BaC4O4 (I4/mcm): theory against experiment

Volume: measured: 13.94 Å³/atom (diffraction) | calculated: r²SCAN+rVV10 13.74 Å³/atom; HSEsol 13.62 Å³/atom; PBE0 14.12 Å³/atom; HSE06 hybrid DFT 14.14 Å³/atom; r2SCAN meta-GGA 14 Å³/atom